DFT results

NbCu2Zn3 (P4/mmm, No. 123)
functional: r2SCAN+rVV10
electronic density of states near the Fermi level (within about 0.2 eV): 0.353 states/eV per atom

SrLaAuIn (F-43m, No. 216)
functional: LDA+SOC
calculated band gap Eg: 0.00 eV

SnSi3O8 (Immm, No. 71)
functional: r2SCAN
mass per unit volume: 5.171 g/cc
⟨dNN⟩: 1.797 Å
cell length a: 5.635 Å
unit cell dimension b: 6.039 Å
c-axis lattice parameter: 6.246 Å
mean Si-site bond distance (CN = 6): 1.813 Å

LaNiGe (P-6m2)
functional: r2SCAN
formation energy: -0.75 eV atom⁻¹

In2AlNSb2 (P3m1, No. 156), at a pressure of 6 GPa
functional: HSE12s
V/N: 23.5 Å3/atom

HfO2 (Pca21)
functional: HSE06
calculated minimum direct band gap: 6.300 eV
measured: HfO2 (monoclinic, P21/c): smallest direct gap 5.61 eV (powder, 300 K, diffuse reflectance)

LiSrAs (P4/nmm, No. 129)
functional: LDA
V/N: 21.8 Å3/atom
measured: LiSrAs (Pnma): volume 23.13 Å³/atom (295 K, diffraction)

Co7Al (Fm-3m), +0.75% uniaxial strain along [001]
functional: MEAM (force field)
V/N: 11.9 Å3/atom

BaTcN3 (Cmcm, No. 63)
functional: HSE06
electronic density of states near the Fermi level (within about 0.2 eV): 0.262 states/eV per atom

SrYZn2Ga2 (P-3m1, No. 164)
functional: PBEsol
softest optical mode frequency at q = 0 (negative if unstable): 83.88 1/cm
300 K lattice-scattering resistivity in the basal plane: 24.13 micro-ohm cm
phonon contribution to the c-axis resistivity at 300 K: 47.45 micro-ohm cm
λ: 0.361
mean free path le of conduction electrons at 300 K: 7.768 nm

InGeTe2 (R-3m, No. 166), +1% axial strain in the [1-100] direction
functional: HSE06
V/N: 28.2 Å3/atom

Ti3TaC (Pm-3m, No. 221)
functional: LDA+SOC
electronic density of states near the Fermi level (within about 0.2 eV): 0.939 states/eV per atom